First-principles data

At the PET-OMat-S (machine-learned potential) level, Pd₈Pt₄TaZr₃ (I4/mmm) (remark: without LO-TO splitting) shows a highest Γ-point phonon frequency of 195 1/cm. At the SevenNet-0 (machine-learned potential) level, AgCuHf₂K₂Se₆ (Amm2) (remark: without LO-TO splitting) shows a highest Γ-point phonon frequency of 186 1/cm. According to PET-OMat-S (machine-learned potential), As₆Ga₇N (R3m) (remark: without LO-TO splitting) has a highest Γ-point phonon frequency of 549 1/cm. At the r²SCAN level, Au₆BiPb (Pmm2) (remark: without LO-TO splitting) shows a highest Γ-point phonon frequency of 134 1/cm. At the GGA-PBEsol level, MgZnZr (P4/nmm) (remark: without LO-TO splitting) shows a highest Γ-point phonon frequency of 237 1/cm. According to rev-vdW-DF2, S₄TeTl₂ (C2/m) (remark: without LO-TO splitting) has a highest Γ-point phonon frequency of 293 1/cm. According to PET-OMat-S (machine-learned potential), AlCoCuRu (P4mm) (remark: without LO-TO splitting) has a highest Γ-point phonon frequency of 306 1/cm. At the r²SCAN level, BiK₄Na₂Sb (P6̄m2) (remark: without LO-TO splitting) shows a highest Γ-point phonon frequency of 154 1/cm. At the PET-MAD-S 1.6 (machine-learned potential) level, IrCu3Al3 (R3m) (remark: without LO-TO splitting) shows a highest Γ-point phonon frequency of 413 1/cm. At the GGA-PBEsol level, F₆PbRbRh (F4̄3m) (remark: without LO-TO splitting) shows a highest Γ-point phonon frequency of 548 1/cm. At the DFT-LDA level, Sc5Co4Sn (P4/mmm) (remark: without LO-TO splitting) shows a highest Γ-point phonon frequency of 318 1/cm. Measurements on unstrained Cs2F6Si (Fm-3m) find a highest zone-centre phonon of 723 cm⁻¹ (powder, infrared absorption in Nujol mull). According to GGA-PBEsol, Cs₂F₆Si (Fm3̄m) (on the lattice of Cs2GeF6) (remark: without LO-TO splitting) has a highest Γ-point phonon frequency of 700 1/cm. At the CHGNet 0.3.0 (machine-learned potential) level, YPt2Ge2 (P4/nmm) (at 3 GPa) (remark: without LO-TO splitting) shows a highest Γ-point phonon frequency of 215 1/cm. According to GGA-PBEsol, CdMg₂S₄Zn (P3m1) (remark: without LO-TO splitting) has a highest Γ-point phonon frequency of 381 1/cm. According to r²SCAN, AuLaPb (P6₃mc) (remark: without LO-TO splitting) has a highest Γ-point phonon frequency of 137 1/cm. According to GGA-PBEsol, CsHg₂Te₄Tl (I222) (remark: without LO-TO splitting) has a highest Γ-point phonon frequency of 191 1/cm. At the PET-MAD-S 1.6 (machine-learned potential) level, In6BAs7 (R3m) (remark: without LO-TO splitting) shows a highest Γ-point phonon frequency of 616 1/cm. According to GGA-PBEsol, MnPt₅ (P4/mmm) (remark: not the ground state; without LO-TO splitting) has a highest Γ-point phonon frequency of 257 1/cm. According to vdW-DF3-opt1, Tl2TeCl4I2 (I4/m) (remark: without LO-TO splitting) has a highest Γ-point phonon frequency of 258 1/cm. According to MACE-MPA-0 (machine-learned potential), Mn2Au3 (I4/mmm) (remark: without LO-TO splitting) has a highest Γ-point phonon frequency of 172 1/cm. According to MACE-MPA-0 (machine-learned potential), O₆Pb₂SnZr (P4mm) (remark: without LO-TO splitting) has a highest Γ-point phonon frequency of 683 1/cm. At the PET-MAD-S 1.6 (machine-learned potential) level, AsBIn₂P₂ (Cm) (remark: without LO-TO splitting) shows a highest Γ-point phonon frequency of 663 1/cm. According to rVV10, FeNbNi₂ (P4/mmm) (remark: without LO-TO splitting) has a highest Γ-point phonon frequency of 253 1/cm. According to r²SCAN, Al₃Co₂ (P3̄m1) (remark: without LO-TO splitting) has a highest Γ-point phonon frequency of 396 1/cm. According to PET-MAD-S 1.6+D3(BJ) (machine-learned potential), BeS₂Se₂Zn₃ (R3m) (remark: without LO-TO splitting) has a highest Γ-point phonon frequency of 606 1/cm. At the PET-OMAD-S+D3(BJ) (machine-learned potential) level, AgF₆S₁₆Sb (C2/c) (remark: without LO-TO splitting) shows a highest Γ-point phonon frequency of 620 1/cm. At the PET-MAD-S 1.6 (machine-learned potential) level, BiVZn (I4/mmm) (remark: without LO-TO splitting) shows a highest Γ-point phonon frequency of 262 1/cm. According to PBEsol+D3(BJ), SrGa2 (P6/mmm) (remark: without LO-TO splitting) has a highest Γ-point phonon frequency of 238 1/cm. At the EAM (force field) level, Mo2Ag2NiAl3 (P4mm) (remark: without LO-TO splitting) shows a highest Γ-point phonon frequency of 274 1/cm. At the GFN1-xTB (tight binding) level, a freestanding sheet of NbS₂ (-1% uniaxial strain in its plane, at right angles to a shortest lattice vector) (remark: without LO-TO splitting) shows a highest Γ-point phonon frequency of 360 1/cm. At the GGA-PBEsol level, YTiTaO6 (P-31c) (remark: without LO-TO splitting) shows a highest Γ-point phonon frequency of 748 1/cm. At the GGA-PBEsol level, MnNi₇ (Im3̄m) (remark: without LO-TO splitting) shows a highest Γ-point phonon frequency of 300 1/cm.